Simulation summary

HSE06 gives a trigonal FeH6MgRb2(11-20) slab (space group P-3m1, no. 164) (thickness t = 9.0 Å) a computed smallest direct gap of 2.042 eV.

HSE06 gives a cubic CSb2Ti6(101) slab (space group Fm-3m, no. 225) (thickness t = 4.8 Å) (remark: doubtful) a computed smallest direct gap of 0.229 eV.

PBEsol gives a monoclinic Ga2Ge2O7(010) slab (space group C2/m, no. 12) (thickness t = 12.8 Å) a computed smallest direct gap of 2.687 eV.

PBEsol gives a tetragonal AuLaO(101) slab (space group P4/nmm, no. 129) (thickness t = 7.0 Å) a computed smallest direct gap of 0.997 eV.

HSE06 predicts that a rhombohedral BaLaNO(11-20) slab (space group R3m, no. 160) (thickness t = 5.7 Å) has a computed smallest direct gap of 1.469 eV.

HSE06 predicts that an orthorhombic F2KNO(100) slab (space group Pnma, no. 62) (thickness t = 3.4 Å) has a computed smallest direct gap of 5.520 eV.

HSE06 gives a β-NOTa(100) slab (thickness t = 14.7 Å) a computed smallest direct gap of 2.736 eV. Experimentally, bulk NOTa (P21/c) has a smallest direct gap of 2.67 eV (powder, optical).

HISS gives a freestanding sheet of monoclinic GeS2Se2Sn (space group P2_1/m, no. 11) (1-layer slab) a computed smallest direct gap of 1.419 eV and a hole mass (harmonic mean over directions) of 0.588 m_e.

HSE06+D3 gives a sheet of AgGaP2S6 (space group C2) (1 layer) a computed smallest direct gap of 2.741 eV and a hole mass (harmonic mean over directions) of 0.971 m_e.

LDA predicts that an orthorhombic Ga2NP(110) slab (space group Pmc2_1, no. 26) (thickness t = 15.2 Å) has a computed smallest direct gap of 0.970 eV.

HSE06 gives a monoclinic Ca5O6Zn(010) slab (space group C2/m, no. 12) (thickness t = 5.0 Å) a computed smallest direct gap of 2.180 eV.

HSE06 predicts that a monoclinic O7Sc2Zr2(110) slab (space group C2/m, no. 12) (thickness t = 5.3 Å) has a computed smallest direct gap of 5.207 eV.

HSEsol gives a freestanding sheet of hexagonal In2S4Zn (space group P6_3mc, no. 186) (1-layer slab) a computed smallest direct gap of 0.311 eV. Experiment gives In2S4Zn (hexagonal layered, P63mc) a band gap of 2.88 eV (few layers, 20 layers, optical absorption).

rVV10 predicts that a freestanding sheet of triclinic ReS4W (space group P-1, no. 2) (2 ML) (remark: doubtful: the gap is so narrow that the bands may be crossed or inverted) has a computed smallest direct gap of 0.285 eV.

HSE06 predicts that orthorhombic GeHfO8Sn2 (space group Immm, no. 71) has a computed smallest direct gap of 3.302 eV.

HSE12 gives a freestanding sheet of orthorhombic AlInS2Se (space group Cmc2_1, no. 36) (2 ML) a computed smallest direct gap of 3.268 eV.

HSEsol predicts that a film with its surfaces parallel to the (110) planes of InPtZnZr (thickness ≈ 9 Å, Al substituted for the outermost In) (remark: doubtful: the gap is so narrow that the bands may be crossed or inverted) has a computed smallest direct gap of 0.105 eV.

HSE06 gives a tetragonal AsCd4ISe2(100) slab (space group I-42m, no. 121) (thickness t = 9.3 Å) a computed smallest direct gap of 1.890 eV.

HSE06 gives a monoclinic HgSe2Zn(010) slab (space group Cm, no. 8) (thickness t = 4.1 Å) a computed smallest direct gap of 2.461 eV.

HSE06 gives LaYSc2O6 (space group Pmn21) a computed smallest direct gap of 6.118 eV.

GW (G0W0 from r2SCAN) gives a rhombohedral LaSeTeTl(11-20) slab (space group R3m, no. 160) (thickness t = 4.5 Å) a computed smallest direct gap of 4.283 eV.

HSE12 gives monoclinic Hf2S8SnZr (space group C2/m, no. 12) a computed smallest direct gap of 2.106 eV and a hole mass (harmonic mean over directions) of 0.776 m_e.

HSE06 predicts that YbB12 (space group Fm-3m) (remark: 4f levels left out) has a computed smallest direct gap of 0.663 eV. In experiments on it, the smallest direct gap is 0.18 eV (face-centered cubic, optical conductivity).

LDA predicts that full-Heusler Fe2SiTi has a computed smallest direct gap of 0.310 eV. In experiments on Fe2SiTi (full Heusler L2_1, Fm-3m), the band gap is 0.4 eV (film, 300 K, optical absorption).

HSE06 gives a rhombohedral LiSe2V(11-20) slab (space group R3m, no. 160) (thickness t = 10.1 Å) a computed smallest direct gap of 1.233 eV.

HSE06 gives the (10-10) surface of MgZn5Se4Te2 (space group P31m) (18.5 Å film) a computed smallest direct gap of 2.602 eV.

HSE06 predicts that monoclinic AlGePSr2 (space group P2_1/m, no. 11) has a computed smallest direct gap of 1.172 eV.

BLYP gives a monoclinic Cd4S3Te(010) slab (space group Cm, no. 8) (thickness t = 10.6 Å) a computed smallest direct gap of 1.617 eV.

HSE06 predicts that an orthorhombic GaIn4N5(100) slab (space group Imm2, no. 44) (thickness t = 6.9 Å) has a computed smallest direct gap of 1.568 eV. In the lab, Ga0.2In0.8N (alloy, P63mc) shows a band gap of 0.98 eV (film, 10 K, photoluminescence).

HSE06 predicts that an orthorhombic Rb2Se2Te(110) slab (space group Cmc2_1, no. 36) (thickness t = 6.3 Å) has a computed smallest direct gap of 2.385 eV.

vdW-DF-cx gives orthorhombic AgBiF2S (space group Cmcm, no. 63) a computed smallest direct gap of 2.727 eV.

HISS predicts that a freestanding sheet of monoclinic Mo2S6Se4W3 (space group Cm, no. 8) (2 ML) has a computed smallest direct gap of 2.127 eV and a hole mass (harmonic mean over directions) of 0.960 m_e.